Computed values

compound, space group, system, method, remark, result, measured
WMo, Cmmm, "neutral H interstitial, 32-atom cell", PBE, -, density of states within about 0.4 eV of the Fermi level 0.578 states/eV per atom, -
ordered MoS0.5SeTe0.5, "P3m1, no. 156", "P_{Te} defect, substituted fraction x = 1/4", MACE-MPA-0+D3(BJ) (machine-learned potential), -, substitution energy 0.0 eV, -
ZrTaO4, "I41md, no. 109", -, PBEsol, -, volume 12 Å³ per atom, -
Al4HfZrC5, R3m, "neutral C vacancy (site 1 of 5), 33-atom cell, from the pure elements", PBE, -, formation energy 0.8 eV, -
Ta3CN2 (010), "Amm2, no. 38", 4.6 Å thin film, LDA, -, density of states within about 0.2 eV of the Fermi level 1.058 states/eV per atom, -
Ni4CuAl5, "P4/m, no. 83", "Va_{Ni}⁰ defect, supercell of 30 atoms", r2SCAN, -, mean outward shift of the defect site's first shell of neighbours -0.053 Å; largest shift of a host atom 0.070 Å, -
ordered Hf0.5Ti1.5CN, "Pm, no. 6", "Nb_{Ti} defect (site 3 of 3), substituted fraction x = 1/12", r²SCAN+SOC, -, density of states within about 0.4 eV of the Fermi level 0.308 states/eV per atom, -
Ruddlesden–Popper Sr3Ti2O7, -, "Y_{Sr} defect (12-fold site), substituted fraction x = 1/6", LAK, doubtful: it includes the strain energy of another functional's geometry, substitution energy 0.2 eV, -
γ-Ge3N4, "Fd-3m, no. 227", "Se_{N} defect, substituted fraction x = 1/16", PBEsol, -, lattice constant a 8.400 Å; mean distance from the doped site to its 4 nearest neighbours 2.393 Å; change in volume per atom 6.349 %, -
SnPtS2Se2, "Pm, no. 6", "Sb_{Sn} defect, substituted fraction x = 1/4", optB88-vdW, doubtful: it includes the strain energy of another functional's geometry, substitution energy 1.0 eV, -
ordered Ga0.25Al0.75P0.25As0.75 (010), "Cm, no. 8", 8.0 Å thin film, PBE, -, surface energy 0.7 J/m², -
ordered In0.25Ga0.75Te0.5Se0.5, "P3m1, no. 156", "In_{Ga}⁰ defect (next to 1 Ga and 3 Te), 32-atom supercell, elemental reference states", PBE+D3(BJ), -, formation energy 0.3 eV, -
YScAlInN4, Pmm2, -, PBEsol, -, volume 12 Å³ per atom, -
GeS, R3m, "C substituting for Ge, under -3% of biaxial strain in the (0001) plane, 1 in 16", PBE, -, lattice constant a 3.684 Å; lattice constant c 10.73 Å; mean distance from the doped site to its 3 nearest neighbours 1.745 Å; change in volume per atom 1.039 %, -
purple plague (Al2Au), Fm-3m, -, PBEsol, -, volume 18 Å³ per atom, volume 18.00 Å³/atom (diffraction)
WMo2Si6 (001), "C222, no. 21", 19.7 Å thin film, PBEsol, -, surface energy 2.2 J/m², -
Pb7S2Te5, C2/m, "neutral Li interstitial, 42-atom cell", r2SCAN, -, calculated widest gap near the Fermi level 0.787 eV; calculated gap between filled and empty levels 0.000 eV, -
BaSr2Co3O6, "C2, no. 5", -, PBE, -, net magnetic moment 0.8 μB per atom, -
LaScAl2O6, "Imm2, no. 44", "Sc_{La}⁰ defect, 40-atom supercell, elemental reference states", r2SCAN, -, formation energy 0.9 eV, -
NiCuAl2, "P4/mmm, no. 123", "Ag_{Cu} defect, 12.5% Ag substitution", PBE, -, density of states within about 0.4 eV of the Fermi level 0.238 states/eV per atom, -
moncheite (PtTe2), -, -, PBEsol, -, lattice constant a 4.043 Å; lattice constant c 5.144 Å, "a = 4.026, c = 5.221 Å (Cd(OH)2 type, 293 K, X-ray powder diffraction)"
ordered Mg0.5Cd0.5I1.25Cl0.75, -, 2D sheet, PBEsol, -, mean distance to the nearest neighbour 2.734 Å; height between the outermost atoms 3.561 Å; lattice constant a 7.931 Å; lattice constant b 13.99 Å; mean distance from Cl to its 3 nearest neighbours 2.622 Å; mean distance from I to its 3 nearest neighbours 2.921 Å, -
ordered Ga0.5Al0.5P0.5As0.5, "Pmm2, no. 25", "In_{Ga} defect, substituted fraction x = 1/8", HSE06@PBE, -, calculated widest gap near the Fermi level 1.876 eV; calculated gap between filled and empty levels 1.876 eV, -
TaMn (100), "Cmmm, no. 65", 8.0 Å thin film, PBE, -, surface energy 2.3 J/m², -